Computed values

TaSi4C5 (space group R3m) by DFT-PBEsol => DOS within ~0.2 eV of E_F 0.284 states/eV per atom
ZrGeSi2O8 (space group P2/m), +1% biaxial strain parallel to (100) by DFT-PBEsol => calculated band gap E_g 1.4 eV
NaInSTe (space group Pmm2) by DFT-PBE => average volume per atom 26 Å^3/atom
Sn4Ge9Si3 (space group P3m1), ε_[0001] = -1.5%, uniaxial by GFN1-xTB (tight binding) => elastic strain energy 1.706 meV/atom, uniaxial stress σ (positive in tension) -1.395 GPa
Al2AsSb (space group P-4m2) by DFT-r2SCAN => calculated direct band gap 1.079 eV
Hf2SiN4 (space group Pm) by DFT (LDA) => calculated band gap E_g 2.2 eV
CoNiAl2 (space group P2/m), +0.75% biaxial strain in the (010) plane by DFT-PBEsol => lattice constant a 4.198 Å, unit cell dimension b 2.677 Å, c 4.694 Å, density ρ 5.822 g/cm^3, average nearest-neighbor distance 2.490 Å, shortest bond length from Al to its first coordination sphere 2.490 Å
PtGe (space group P63mc) by DFT-PBEsol (remark: doubtful: it includes the strain energy of another functional's geometry) => heat of formation -0.1 eV per atom; vs measured: PtGe (Pnma): formation enthalpy = -90.79 kJ/mol (direct synthesis calorimetry)
SnSi3 (space group Pmma), +1.5% uniaxial strain along [010] by SevenNet-0 (machine-learned potential) => average volume per atom 23 Å^3/atom
Fe2N3 (space group P-3m1) by DFT-PBEsol => elastic stiffness constant C13 134.0 GPa, elastic stiffness constant C33 655.6 GPa, elastic stiffness constant C44 114.3 GPa, maximum site-projected spin moment 2.000 μB, Poisson's ratio (Voigt–Reuss–Hill average) 0.262, aggregate compressional wave velocity V_P 8.203 km/s
WMoN2 (space group P63/mmc), -0.8% biaxial strain parallel to (0001) by DFT-PBEsol => lattice constant a 2.809 Å, c 11.48 Å, density ρ 13.03 g/cm^3, average nearest-neighbor distance 2.153 Å, shortest bond length from W to its first coordination sphere 2.191 Å, distance from tungsten to the furthest atom in its first coordination sphere 2.191 Å
AgAl4 (space group P-6m2), +2% biaxial strain in the (11-20) plane by DFT-PBEsol => average volume per atom 17 Å^3/atom